Calculated properties

Compound	Space group	System	Method	Remark	Result	experiment
TiS$_3$	P2$_1$/m	Bi substitutional on Ti, 1 in every 8 substituted	B3PW91	doubtful: a hybrid seldom loses a moment, so this one has probably kept a false state from its start	calculated largest E$_g$ near the Fermi energy 1.292 eV; calculated HOMO-LUMO energy gap ΔE$_{HL}$ 0.000 eV; total magnetization of the cell 0.000 μ_B; largest atomic spin magnetic moment 0.000 μ_B	TiS3 (P21/m): optical gap 1.07 eV (at an unstated temperature, from the photocurrent's spectrum, on interconnected ribbons)
GaAl4P2Sb3	Cm	(010) surface, 6.2 Å film	r2SCAN	-	ionization energy 5.34 eV	-